Calculated properties

## Ti2Pt6Si7Ge in P1, far pair
TPSS results
density of states within about 0.4 eV of the Fermi energy: 0.491 states/eV per atom

## GaB5As6 in Cm
PET-OMat-S (machine-learned potential) results
E_f: 0.1 eV/atom

## Cs2SnBr3I3 in Fmm2
DFT-r2SCAN results
remark: doubtful: it includes the strain energy of another functional's geometry
E_f: -1.4 eV/atom

## (0001) α-bismuth surface, 15.5 Å film
DFT-PBEsol results
workfunction: 4.1 eV
experimental value: Bi (R-3m): work function 4.25 eV (photoelectric)

## BaFeO3 in Pm-3m
DFT-PBEsol results
magnetic moment: 0.7 μB/atom
experimental value: saturation moment per atom 0.7 μB (cubic perovskite, powder, in a saturating field, magnetisation)

## (100) ordered Sn0.5Si0.5O2 surface in Pmn2_1, 8.9 Å film
DFT-PBEsol results
VBM depth below vacuum: 6.4 eV

## (010) baddeleyite-type hafnium oxide surface, 5.2 Å film
HSE06@PBE results
calculated band gap Eg: 3.5 eV
experimental value: bulk HfO2 (monoclinic, P21/c): band gap 5.8 eV

## Ni5Pd3Si2Ge6 in Pm
PET-OMat-S (machine-learned potential) results
S-wave velocity of the polycrystalline material: 2.417 km s⁻¹
Debye temperature derived from elastic moduli: 331.9 K

## Mn2Fe3, (100) thin film, about 10 Å thick ({211} on the underlying cubic axes), with Cr for the outermost Mn
DFT (LDA) results
remark: doubtful
nearest-neighbor distance averaged over all atoms: 2.298 angstrom
thickness excluding van der Waals radii: 9.411 angstrom
substituent–host NN distance in the slab: 2.227 angstrom

## SnGeS2TeSe, two-dimensional (2D) nanosheet
DFT-PBE results
E_f: -0.2 eV/atom

## In6PAs5 in P3m1, As-site Se (site 2 of 5), 1 in 20
r2SCAN+D3(BJ)-ATM results
remark: doubtful
substitution energy: 0.0 eV

## (11-20) ordered PbS0.5Se0.5 surface in R-3m, 4.2 Å film
PBE+rVV10L results
calculated band gap Eg: 1.6 eV
experimental value: bulk PbS0.5Se0.5 (alloy, Fm-3m): band gap 0.33 eV (300 K)

## In2GaAlSb4 in P-4m2, neutral Ga-on-Sb antisite (next to 2 Ga and 2 In), 32-atom cell, from the pure elements
DFT-r2SCAN results
remark: doubtful: it includes the strain energy of another functional's geometry
formation energy E_f: 1.2 eV

## Nb4Zn2AgAl6Si3 in Pmm2
PW91 results
remark: doubtful: it includes the strain energy of another functional's geometry
energy of mixing ΔE_mix (reference states: Nb4Zn3Al6Si3 and Nb4Ag3Al6Si3, both in space group Pmm2): 23.35 meV atom⁻¹

## (11-20) CoAgAl surface in P3m1, 7.0 Å film
DFT-r2SCAN results
remark: doubtful: it includes the strain energy of another functional's geometry
surface formation energy: 1.2 J/m^2

## Hf3ZrN4 in Pm-3m
DFT-PBEsol results
bulk modulus: 287 GPa

## orthorhombic perovskite barium metaplumbate, neutral vacant O site (5-fold site), 30-atom cell
DFT-PBEsol results
remark: doubtful
M_tot per cell: 0.243 μB
max. atomic spin moment ms: 0.016 μB

## PtPdS4, neutral vacant Pd site in a sheet, 36-atom cell, from the pure elements
DFT-PBEsol results
formation energy E_f: 2.8 eV

## silicon carbide (SiC) in P3m1, C-site B (site 3 of 5), 20% B
DFT-PBEsol results
unit-cell parameter a: 3.094 angstrom
lattice parameter c: 13.04 angstrom
⟨dNN⟩ (dopant site, 4-fold coordination): 2.011 angstrom
relative change in volume per atom: 4.021 %

## ordered Hf0.5Zr0.5O2 in Pc, neutral vacant Zr site, 24-atom cell, from the pure elements
DFT-PBEsol results
remark: doubtful: it includes the strain energy of another functional's geometry
formation energy E_f: 16.0 eV

## LiHS in Pmc21
DFT-PBE results
calculated largest gap near EF: 3.397 eV
calculated occupied-unoccupied gap: 3.397 eV

## palladium diselenide (PdSe2) in Pa-3, (010) facet, 9.4 Å film
DFT-PBEsol results
workfunction: 5.0 eV
experimental value: PdSe2 (puckered pentagonal layered, Pbca): work function 4.88 eV (film, 20 layers, Kelvin probe force microscopy)

## (010) ZnSnPAs surface in Cc, 8.2 Å film
HSE03 results
electron affinity (EA): 4.3 eV

## AlCu in R-3m, (10-10) surface, 6.4 Å film
EAM (force field) results
surface formation energy: 1.4 J/m^2